At the PBE+U level, the PtCoO2 (11-20) surface (R-3m, no. 166) (film thickness 5.6 Å) (remark: doubtful: it includes the strain energy of another functional's geometry) shows an E_surf of 1.67 J/m2. According to LAK, CsRbO6Cl2 (R3m, no. 160) has a hole conductivity effective mass (directional harmonic mean) of 4.307 m_0. According to PBE, neutral V_As (site 2 of 4) in In4AlPAs4 (Cm, no. 8) (supercell size: 30 atoms) (remark: doubtful) has a net spin magnetisation per cell of 0.089 μB and a largest on-site spin moment of 0.011 μB. According to r2SCAN, a two-dimensional structure of CeLaTe6 (Amm2, no. 38) (2-layer) has a workfunction of 5.04 eV. According to PBE, cubic perovskite calcium metastannate (Pm-3m, no. 221) has a bulk modulus B_0 of 148 GPa. In the lab, CaSnO3 (Pnma) shows a bulk modulus of 162.6 GPa (single crystal, single-crystal X-ray diffraction under pressure). According to PBEsol, the (100) surface of orthorhombic MgSiN2 (Pna21) (13.2 Å film) has an electron affinity χ of 2.58 eV. According to BLYP, the LiNiOS (11-20) surface (P3m1, no. 156) (film thickness 4.5 Å) has an E_surf of 0.56 J/m2. At the PBE level, the D019 Ti3Sn (0001) surface (film thickness 7.1 Å) shows a D(E) averaged from about 0.2 eV below to about 0.2 eV above E_F of 2.036 states/eV per atom. At the LDA level, Nb2O5 (C2/m) (remark: doubtful: it relaxed to a cell whose proportions differ from the given one's by over 8%) shows a computed band gap E_g of 2.59 eV. Experimentally, Nb2O5 (orthorhombic, Pbam) has a band gap of 3.5 eV. At the r2SCAN level, the (001) surface of cotunnite-type SrH2 (Pnma) (10.8 Å film) shows an electron affinity χ of 1.06 eV. According to PBEsol, CoNiGeSi (Pmc2_1, no. 26) (remark: without LO-TO splitting) has a highest Γ-point phonon frequency of 398 cm^-1. At the LDA level, Sn substituting for Sb (site 2 of 2) in Sb4Se3Te3 (P-1) (1 in 12) (remark: doubtful: it includes the strain energy of another functional's geometry) shows a substitution energy E_sub of -0.24 eV. According to PET-MAD-S 1.6 (machine-learned potential), LiSc2Ga2 (P4/mbm) has a ΔH_f of -0.52 eV atom⁻¹. At the PBEsol level, neutral Zn_Ge (site 1 of 2) in MgZnGe2O6 (R3, no. 146) (40-atom cell, chemical potentials of the pure elements) shows a formation enthalpy of 4.49 eV. At the r2SCAN level, cubic SrF2 (Fm-3m) shows a volume per atom of 16.2 Å^3/atom. In experiments on SrF2 (Fm-3m), the volume is 16.26 Å³/atom (diffraction). According to LDA, neutral V_Mo (site 1 of 4) in Mo4S5Te3 (P3m1, no. 156) (supercell size: 36 atoms) (remark: doubtful) has a net spin magnetisation per cell of 0.361 μB and a largest on-site spin moment of 0.058 μB.